{"formula": "triclinic ordered In0.5Ga2.5N2As", "sg": "No. 1", "xc": "r2SCAN meta-GGA", "volume [Å³/atom]": 15.2}
{"formula": "tetragonal Al5CoY", "sg": "No. 123", "case": "+1% uniaxial strain along [100]", "xc": "MACE-MPA-0 (machine-learned potential)", "volume [Å³/atom]": 17.3}
{"formula": "PtS", "sg": "P42/m", "case": "-4.5% uniaxial strain along [110]", "xc": "GFN1-xTB (tight binding)", "volume [Å³/atom]": 17.7, "lab value": "unstrained PtS (P42/mmc): volume 18.36 Å³/atom (diffraction)"}
{"formula": "tetragonal AlMoV4", "sg": "No. 123", "xc": "PET-MAD-S 1.6 (machine-learned potential)", "volume [Å³/atom]": 14.1}
{"formula": "tetragonal AgMoNi2", "sg": "No. 139", "xc": "rev-vdW-DF2", "volume [Å³/atom]": 13.3}
{"formula": "monoclinic Al2As2InP", "sg": "No. 8", "xc": "PET-OMat-S (machine-learned potential)", "volume [Å³/atom]": 24.3}
{"formula": "cubic BHf4N3", "sg": "No. 221", "xc": "HSE06 hybrid DFT", "volume [Å³/atom]": 12.1}
{"formula": "orthorhombic Al2GaPt", "sg": "No. 63", "xc": "HSE06 hybrid DFT", "volume [Å³/atom]": 16.5}
{"formula": "Li2BaSrAs2", "sg": "P-3m1", "xc": "r2SCAN meta-GGA", "volume [Å³/atom]": 25.4}
{"formula": "cubic HfSi", "sg": "No. 216", "xc": "r2SCAN meta-GGA", "volume [Å³/atom]": 27.7, "lab value": "HfSi (Pnma): volume 16.97 Å³/atom (diffraction)"}
{"formula": "monoclinic ordered SnS0.5Te0.25Se0.25", "sg": "No. 6", "xc": "SCAN+rVV10", "volume [Å³/atom]": 27.5}
{"formula": "monoclinic ordered In0.25Ga0.75P0.5As0.5", "sg": "No. 8", "xc": "GFN1-xTB (tight binding)", "volume [Å³/atom]": 23.6}
{"formula": "triclinic Hg4Mg2S3Se3", "sg": "No. 1", "xc": "SOGGA", "volume [Å³/atom]": 25.8}
{"formula": "orthorhombic Pd2W", "sg": "No. 71", "case": "+1% biaxial strain in the (001) plane", "xc": "AM05", "volume [Å³/atom]": 14.6}
{"formula": "cubic O2W", "sg": "No. 225", "xc": "DFT-LDA", "volume [Å³/atom]": 9.6, "lab value": "O2W (P21/c): volume 11.09 Å³/atom (diffraction)"}
{"formula": "hexagonal Fe3MgSn2", "sg": "No. 191", "xc": "HSE12s", "remark": "doubtful", "volume [Å³/atom]": 20.6}
{"formula": "orthorhombic AlCo4GaGeIn", "sg": "No. 25", "xc": "DFT (PBEsol)", "volume [Å³/atom]": 12.4}
{"formula": "rhombohedral Ga3GdO6", "sg": "No. 146", "case": "+1.2% uniaxial strain along [0001]", "xc": "DFT (PBEsol)", "volume [Å³/atom]": 10.8}
{"formula": "NiAs-type ScTe", "xc": "DFT-LDA", "volume [Å³/atom]": 23.7}
{"formula": "SrAg2Ga", "sg": "R-3m", "case": "+1.6% uniaxial strain along [1-100]", "xc": "HSE06 hybrid DFT", "volume [Å³/atom]": 25.3}
{"formula": "hexagonal F", "sg": "No. 176", "case": "at 4 GPa", "xc": "CHGNet 0.3.0+D3(BJ) (machine-learned potential)", "remark": "doubtful: it relaxed to a cell whose proportions differ from the given one's by over 8%", "volume [Å³/atom]": 11.1}
{"formula": "TaMnIrAl", "sg": "F-43m", "case": "+1.5% uniaxial strain along [111]", "xc": "DFT (PBEsol)", "volume [Å³/atom]": 14.0}
{"formula": "epsilon-InSe", "case": "at 4 GPa", "xc": "rev-vdW-DF2", "volume [Å³/atom]": 26.8}
{"formula": "kesterite-type Cu2GeS4Zn", "xc": "HSE06 hybrid DFT", "volume [Å³/atom]": 18.9}
{"formula": "Cu2SiSe3", "sg": "Imm2", "xc": "HSE06 hybrid DFT", "volume [Å³/atom]": 21.0}
{"formula": "hexagonal B6Hf2Sc", "sg": "No. 191", "xc": "mBEEF", "volume [Å³/atom]": 9.8}
{"formula": "LiSr2AgAs2", "sg": "P-6m2", "xc": "MACE-MPA-0 (machine-learned potential)", "volume [Å³/atom]": 24.6}
{"formula": "PdCu", "sg": "P-6m2", "xc": "CHGNet 0.3.0 (machine-learned potential)", "volume [Å³/atom]": 13.8, "lab value": "PdCu (Pm-3m): volume 13.34 Å³/atom (diffraction)"}
{"formula": "monoclinic C2LiO2", "sg": "No. 12", "case": "+2% biaxial strain in the (010) plane", "xc": "HISS", "volume [Å³/atom]": 11.4}
{"formula": "cubic CHf3N3Zr", "sg": "No. 221", "case": "+0.8% biaxial strain in the (110) plane", "xc": "PET-OMat-S (machine-learned potential)", "volume [Å³/atom]": 12.1}
{"formula": "rhombohedral F3MoNa3O3", "sg": "No. 146", "case": "-4.5% biaxial strain in the (0001) plane", "xc": "r2SCAN meta-GGA", "volume [Å³/atom]": 12.5, "lab value": "unstrained F3MoNa3O3 (R3): volume 13.31 Å³/atom (diffraction)"}
{"formula": "tetragonal AgCaO4Sb", "sg": "No. 82", "xc": "DFT (PBEsol)", "volume [Å³/atom]": 19.2}